triclinic NbZrLi4Te2O12 [P1] by r2SCAN -> average volume per atom 11 Å³/atom
monoclinic C20H8Cl2N4O4 [P2_1/c] by r2SCAN+rVV10 -> average volume per atom 11 Å³/atom
monoclinic PtCuSe3 [C2/m] by r2SCAN -> average volume per atom 20 Å³/atom
orthorhombic Sn7Ir2La3 [Cmmm] by r2SCAN -> average volume per atom 26 Å³/atom
Sr4Pt3Si [Pmm2] by r2SCAN -> average volume per atom 28 Å³/atom
Hf2Zn3Ga [Pmm2] by r2SCAN -> average volume per atom 17 Å³/atom
scheelite HoLiF4 by r2SCAN -> average volume per atom 12 Å³/atom
cubic MnNiTe [F-43m] by r2SCAN -> average volume per atom 18 Å³/atom
orthorhombic Pt4HfMgSi2 [Amm2] by r2SCAN -> average volume per atom 16 Å³/atom
hexagonal Pd2Mg3La [P6/mmm] by r2SCAN -> average volume per atom 21 Å³/atom
Rb2SiS4 [C2/m] by r2SCAN+rVV10 -> average volume per atom 28 Å³/atom
orthorhombic Fe5HfB2 [Immm] by r2SCAN -> average volume per atom 11 Å³/atom
tetragonal Al2Ag2Ba [I4/mmm] by r2SCAN -> average volume per atom 24 Å³/atom
rhombohedral CuRb4CsSb2 [R-3m] by r2SCAN+rVV10 -> average volume per atom 39 Å³/atom
rhombohedral C6H12PON3 [R3m] by r2SCAN+rVV10 -> average volume per atom 8 Å³/atom [lab value: volume 7.89 Å³/atom (diffraction)]
MnSc2HfS6 [R3] by r2SCAN -> average volume per atom 21 Å³/atom
hexagonal Au4LaBa [P6/mmm] by r2SCAN -> average volume per atom 27 Å³/atom
rhombohedral ZnPbTl2F6 [R-3] by r2SCAN -> average volume per atom 17 Å³/atom
monoclinic Nb2CoSe6 [C2/m] by r2SCAN+rVV10 -> average volume per atom 22 Å³/atom
cubic Au4LaSb [F-43m] by r2SCAN -> average volume per atom 22 Å³/atom
monoclinic ZrCs2Br4Cl2 [C2/m] by r2SCAN+rVV10 -> average volume per atom 33 Å³/atom
tetragonal Fr3NaO8 [I-42m] by r2SCAN -> average volume per atom 23 Å³/atom
rhombohedral CrTeS [R-3m] by r2SCAN+rVV10 -> average volume per atom 22 Å³/atom
monoclinic Sc5GeTe5 [C2/m] by r2SCAN+rVV10 -> average volume per atom 26 Å³/atom